Experimentally, C6H10Cl4N4Pt (P-1) at ambient pressure has a volume of 12.15 Å³/atom (293 K, diffraction).
Q: What does r2SCAN+D3(BJ)-ATM give for C6H10Cl4N4Pt [P-1] (at 3 GPa)?
A: The cell volume per atom is 10.8 Å³/atom.

Task: estimate the DFT (PBEsol) result for Co<sub>5</sub>Ti [F-43m] (remark: doubtful).
Answer: elastic stiffness coefficient c<sub>44</sub> 111.5 GPa, maximum atom-resolved spin moment 1.677 Bohr magnetons, polycrystalline Poisson's ratio ν (Hill average) 0.298, longitudinal wave velocity of the polycrystalline aggregate 6.399 km/s, transverse wave speed c<sub>T</sub> in a polycrystalline solid 3.435 km/s and elastic Debye temperature θ<sub>D</sub> 507.5 K

Task: estimate the DFT (r2SCAN) result for Ti6PdSe2 [P-62m].
Answer: density 6.274 g/cm3, mean nearest-neighbour (NN) spacing 2.603 Å, a 6.975 Å, c-axis lattice parameter 3.465 Å and mean first-shell distance at the Ti site 2.883 Å

Q: What does DFT (r2SCAN) give for MgGeAl<sub>2</sub>In<sub>2</sub>O<sub>8</sub> [Cm]?
A: The enthalpy of formation is -2.29 eV/atom.